Simulation summary

Within SevenNet-l3i5 (machine-learned potential), BiAg3Se4 (No. 215) is found to have a heat of formation of -0.09 eV/atom.
Within DFT (r2SCAN), AlMoNbTi (No. 99) is found to have a basal-plane resistivity scaling figure of merit (ρ0λ) of 25.69 10⁻¹⁶ Ω m² and an out-of-plane (c-axis) ρλ product of 25.70 10⁻¹⁶ Ω m².
Within rev-vdW-DF2, TiHfTe6 (No. 6) is found to have a heat of formation of -0.56 eV/atom.
Within PET-OMAD-S (machine-learned potential), HgZnS2 (No. 31) is found to have an atomic volume of 23.2 Å^3/atom.
GaInPdRu (No. 47) was studied in BEEF-vdW, where its lowest zone-center optical phonon frequency (negative if imaginary) equals 82.58 cm^-1.
IrLaSb2 (No. 129) was studied in DFT (PBEsol) (remark: without LO-TO splitting), where its maximum zone-center phonon frequency (no LO-TO splitting) equals 185 cm^-1.
Within BEEF-vdW, BaCF (C2/m) is found to have an atomic volume of 22.4 Å^3/atom.
Zn2MgO3 (No. 139) was studied in DFT (r2SCAN), where its calculated band gap Eg equals 2.23 eV. Measurements on Zn2MgO3 (alloy, P63mc) find a band gap of 3.99 eV (film, optical transmission).
Within DFT-LDA, AuGeSb (No. 156) is found to have a DOS near EF (about ±0.2 eV) of 0.440 states/eV per atom and a Fermi velocity averaged over the Fermi surface of 11.61 10⁵ m/s.
TiAg3LiSe4 (No. 215) was studied in DFT (r2SCAN), where its lowest zone-center optical phonon frequency (negative if imaginary) equals 27.57 cm^-1, its average ε∞ equals 5.969, its static refractive index n(0) averaged over directions equals 2.443 and its ne − no equals 0.000.
Be5HgS3Se3 (No. 156) was studied in DFT (PBEsol), where its atomic volume equals 17.1 Å^3/atom.
Within hybrid DFT (HSE06), CuRu2Nb (No. 123) is found to have an atomic volume of 13.8 Å^3/atom.
GaCdNi (No. 38) was studied in hybrid DFT (HSE06) (remark: doubtful: the k-mesh, or the interpolation on it, may be too coarse), where its DOS near EF (about ±0.2 eV) equals 0.318 states/eV per atom.
Zn6S2TeSe3 (No. 1) (+0.75% axial strain in the [001] direction) was studied in DFT (PBEsol) (remark: doubtful), where its static k value equals 10.4.
ScHfZr2 (P4/mmm) was studied in DFT (r2SCAN), where its heat of formation equals 0.06 eV/atom.
Within r2SCANh+SOC, niobium diarsenide (No. 12) ((001) plane strained biaxially by +0.5%) (remark: doubtful) is found to have a calculated smallest direct gap of 0.399 eV.